First-principles data

We ran DFT (r2SCAN) on Ruddlesden–Popper Ca$_3$Mn$_2$O$_7$ (space group Cmc2$_1$) (uniaxial [001] strain of +1.5%) and found that its magnetization M is 0.50 μB/atom.
We ran DFT (r2SCAN) on Mn5Pt2Pd3 (space group P2/m) (+3.6% biaxial strain in the (010) plane) and found that its magnetization M is 2.29 μB/atom.
When tetragonal Ta$_2$RuCo intermetallic (space group P4/mmm) is calculated with DFT-PBEsol (remark: not the ground state; doubtful), the magnetization M is 0.31 μB/atom.
We ran DFT (LDA) on tetragonal hafnium cobalt platinum silicide Hf$_2$CoPt$_3$Si$_4$ (space group P$\bar{4}$m2) ((001) biaxial strain, ε = +4.5%) and found that its magnetization M is 0.08 μB/atom.
We ran PBE+U on trigonal gold cadmium vanadium fluoride AuCdVF$_6$ (space group P$\bar{3}$1c) and found that its magnetization M is 0.22 μB/atom.
We ran DFT-PBE on monoclinic MnFe$_4$Pt$_2$Pd$_3$ intermetallic (space group Pm) (cell parameters taken from MnFe$_4$Pt$_2$Ni$_3$) and found that its magnetization M is 1.63 μB/atom.
We ran DFT (LDA) on hexagonal FeSe (space group P6$_3$/mmc) ((0001) biaxial strain, ε = +1.5%) and found that its magnetization M is 1.15 μB/atom.
We ran DFT (LDA) on tetragonal barium iron hafnium oxide BaFeHfO$_4$ (space group I4mm) and found that its magnetization M is 0.35 μB/atom.
We ran DFT (LDA) on orthorhombic chromium manganese arsenide CrMnAs$_2$ (space group Pnnm) and found that its magnetization M is 1.06 μB/atom.
We ran WC on FePdNiPt (space group P4/mmm) (+2.4% biaxial strain in the (001) plane) and found that its magnetization M is 1.11 μB/atom.
We ran DFT (r2SCAN) on orthorhombic CoNi$_3$ intermetallic (space group Cmmm) ((001) biaxial strain, ε = -1%) and found that its magnetization M is 1.00 μB/atom. Experimentally, unstrained CoNi3 (alloy, Fm-3m) has a saturation moment per atom of 0.9625 μB (magnetic induction).
When tetragonal manganese copper nitride Mn$_3$CuN (space group P$\bar{4}$m2) is calculated with DFT-PBEsol, the magnetization M is 0.00 μB/atom.
When orthorhombic lithium manganese tin oxide LiMnSnO$_4$ (space group Imma) is calculated with PBE+U, the magnetization M is 0.00 μB/atom.
We ran optB88-vdW on cubic MnCoNi$_2$ intermetallic (space group F$\bar{4}$3m) and found that its magnetization M is 1.51 μB/atom.
We ran DFT (r2SCAN) on tetragonal lanthanum scandium titanium oxide La$_2$ScTiO$_6$ (space group I4/m) and found that its magnetization M is 0.10 μB/atom.
We ran WC on tetragonal Gd$_2$O$_2$Te (space group I4/mmm) and found that its magnetization M is 2.80 μB/atom.